* Ti2ZnBi [P4/mmm], (110) surface: DFT-r2SCAN WF 4.11 eV
* TaRuTe2 [P2/c]: DFT-r2SCAN (remark: the magnetic order is undecided) largest atomic magnetic moment 0.31 Bohr magnetons, volume magnetization μ0M 0.00 T, modulus of the electron spin polarization P(EF) 0.00 %, min(E_non-FM) − EFM -1 meV per magnetic atom
* TlIn11Hf2(BO3)14 [R-3]: DFT-r2SCAN average volume per atom 11.0 Å³/atom
* Fe5Al8 [R-3m]: DFT-r2SCAN magnetic moment per atom 0.00 μ_B/atom
* Al2O3 [R-3]: DFT-r2SCAN average volume per atom 9.9 Å³/atom; vs lab value: Al2O3 (R-3c): volume 8.49 Å³/atom (diffraction)
* Hf2NbC2 [C2/c]: DFT-r2SCAN G-modulus 132 GPa, modulus of elasticity 323 GPa
* TbRu2P2(001) slab [I4/mmm]: DFT-r2SCAN WF 2.51 eV
* Pt7Ag9Ga2 [P3m1]: DFT-r2SCAN mass per unit volume 13.59 g/cm^3, energy relative to competing phases 25 meV per atom, cohesive energy (E_coh) 4.16 eV/atom, D(EF) 0.36 per eV per atom
* Ag2SnBr4 [I4/mmm]: DFT-HSE06 calculated Eg 1.25 eV
* Zn2MnTe3 [Cmc2_1]: DFT-r2SCAN largest atomic magnetic moment 4.37 Bohr magnetons, volume magnetization μ0M 0.00 T, min(E_non-FM) − EFM -30 meV per magnetic atom
* Pt4Cu [I4/m]: DFT-r2SCAN mass per unit volume 19.16 g/cm^3, energy relative to competing phases 32 meV per atom, cohesive energy (E_coh) 5.41 eV/atom, D(EF) 1.30 per eV per atom
* Li2Ga2TiGeO8 [R3], interstitial H atom: the study of a defect (r2SCAN, against HSE06's band edges) defect formation energy at mid-gap under the most favorable growth conditions 0.42 eV